Simulation summary

We ran r2SCAN on tetragonal EuPb (space group P4/mmm, No. 123) and found that its volume is 31.2 Å³ per atom. In experiments on it, the volume is 31.31 Å³/atom (diffraction).